DFT results

crystal & symmetry & system & functional & remark & result & lab value \\
\hline
GaAlP2 & P-4m2 & - & r2SCAN & without LO-TO splitting & maximum zone-center phonon frequency (no LO-TO splitting) 438 cm^-1 & - \\
zinc-blende GaP & - & - & GFN1-xTB (tight binding) & - & bulk modulus B 68 GPa & bulk modulus = 88.7 GPa (zincblende) \\
ordered In0.5Ga0.5S & #186 & constrained to the InGaSe2 lattice & LDA & - & computed band gap 0.4 eV & - \\
ZnSe & #186 & constrained to the ZnS lattice & MACE-MPA-0+D3(BJ) (machine-learned potential) & without LO-TO splitting & maximum zone-center phonon frequency (no LO-TO splitting) 283 cm^-1 & unstrained ZnSe (zinc blende, F-43m): highest zone-centre phonon = 205 cm⁻¹ (powder, 300 K, Raman scattering) \\
Zr2Rh4AlSb & #166 & +2% biaxial (0001) strain at constant perpendicular cell length & r2SCAN & - & average nearest-neighbor distance 2.647 Å; shortest Sb–neighbor distance in the first coordination shell 2.934 Å; d_max from Sb to its first coordination shell 3.278 Å & - \\
GeSiCSn & #115 & - & PBE & - & V/N 19 Å3/atom & - \\
Ru2PtNi & #123 & - & PBEsol & - & V/N 13 Å3/atom & - \\
ordered AgSbS1.5Te1.5 & #8 & constrained to the Ag2P2S3Te3 lattice & PBE+D3(BJ) & - & computed band gap 0.0 eV & - \\